formula	space group	system	method	remark	result	experiment
Pb3CdSSe3	R3m	-	DFT-PBEsol	-	E_form -0.52 eV per atom	-
Mg-Y-Sc-Ir compound MgY4ScIr2	R-3m	-	DFT-PBE	-	electronic density of states near the Fermi level (within about 0.2 eV) 0.810 states/eV per atom	-
Ti-Ta-Mo-Al compound TiTaMoAl	F-43m	-	LDA (VWN)	doubtful	electronic density of states near the Fermi level (within about 0.2 eV) 0.409 states/eV per atom; average band velocity magnitude at EF 2.148 10⁵ m/s	-
Nb2W2S5TeSe2	Pm	-	rSCAN	-	electronic density of states near the Fermi level (within about 0.4 eV) 0.317 states/eV per atom	-
CuPt-ordered Ga2AsSb	R3m	on the lattice of Al2AsSb	DFT-PBE	doubtful	electronic density of states near the Fermi level (within about 0.2 eV) 0.031 states/eV per atom	-
AlBN2	P3m1	-3% biaxial strain in the (0001) plane, other dimensions held	HSE06@PBE	-	calculated Eg 4.82 eV	-
ordered Ge0.5Sn2.5N4	Pm	+3% biaxial strain in the (001) plane	PW91	doubtful: it includes the strain energy of another functional's geometry	strain energy per atom 9.722 meV per atom	-
alpha-GeTe	R3m	-	DFT-PBE	-	volume 28.1 A^3/atom	GeTe (Fm-3m): volume = 27.16 Å³/atom (diffraction)
GaBP2	P3m1	+1% biaxial strain in the (0001) plane	GW (G₀W₀@PBEsol)	-	calculated Eg 1.08 eV	-
W-Mo-Co compound W3Mo3Co7	R3m	-	DFT-PBEsol	-	volume 12.3 A^3/atom	-
Ti-Ga compound Ti2Ga	P6_3/mmc	-	DFT-r2SCAN	-	volume 16.0 A^3/atom	volume = 16.15 Å³/atom (diffraction)
Mo2SSe2Te	P3m1	+1.5% biaxial strain in the (0001) plane	rev-vdW-DF2	-	effective mass of electrons 0.65 m_e	-
Zr-Ni-Sn compound ZrNiSn	P-62m	-	DFT-r2SCAN	-	volume 17.8 A^3/atom	ZrNiSn (F-43m): volume = 18.91 Å³/atom (diffraction)
PbTi2SnO6 (lead titanium tin oxide)	P4/mmm	at 6 GPa	SevenNet-l3i5 (machine-learned potential)	-	volume 12.1 A^3/atom	-
rock-salt LaTe	Fm-3m	-1.5% biaxial strain in the (110) plane	WC	-	electronic density of states near the Fermi level (within about 0.2 eV) 0.646 states/eV per atom; average band velocity magnitude at EF 6.898 10⁵ m/s; strain energy per atom 4.344 meV per atom; avg. in-plane stress (+ = tension) -1.575 GPa	-
Ir-Cu compound IrCu	Cmmm	-	r2SCAN+rVV10	-	calculated Eg 0.00 eV	-